Simulation summary

[PET-OMAD-S (machine-learned potential)] Mg2InVO6 [Cc], +1% biaxial strain in the (001) plane: atomic volume = 12 Å³ per atom
[PET-OMat-S (machine-learned potential)] In4Al2P3Sb3 [Cm], ε_biax = +3% in the (001) plane: atomic volume = 30 Å³ per atom
[PBEsol] Fe6GaSn [P-6m2], no spin: atomic volume = 12 Å³ per atom
[PBE] cubic NbN: atomic volume = 11 Å³ per atom; vs measured: volume 10.57 Å³/atom (diffraction)
[MACE-MPA-0 (machine-learned potential)] Ga4Al2N3P3 [Cm], -3% biaxial strain in the (100) plane: atomic volume = 15 Å³ per atom
[PBE] PtNi4CuAl6 [Pm], uniaxial strain ε = +0.5% along [010]: atomic volume = 13 Å³ per atom
[PBE] HfV3Si8 [Amm2]: atomic volume = 14 Å³ per atom
[PBEsol] ZrVWC2 [R3m], ε_biax = +1.2% in the (0001) plane: atomic volume = 12 Å³ per atom
[rigid-ion Morse (force field)] Sc2GeSiO7 [Cm], ε_biax = +2.4% in the (010) plane: atomic volume = 12 Å³ per atom
[PBEsol] Ga4As3Bi [Pmm2], 2 GPa: atomic volume = 24 Å³ per atom
[MACE-MPA-0 (machine-learned potential)] Cs5Cl3Br2 [Cmmm]: atomic volume = 39 Å³ per atom
[SevenNet-l3i5 (machine-learned potential)] Zr5CuSb3 [P6_3/mcm]: atomic volume = 21 Å³ per atom
[PET-OMat-S (machine-learned potential)] HfRuCrN3 [I4mm]: atomic volume = 10 Å³ per atom
[PBE+D3(BJ)] Sb2Se3 [Pnma], uniaxial strain ε = +3% along [010]: atomic volume = 27 Å³ per atom; vs measured: unstrained Sb2Se3 (Pnma): volume 27.09 Å³/atom (diffraction)
[PBE] anatase HfO2: atomic volume = 14 Å³ per atom; vs measured: HfO2 (P21/c): volume 11.53 Å³/atom (diffraction)
[r2SCAN] IrBi3 [Im-3]: atomic volume = 29 Å³ per atom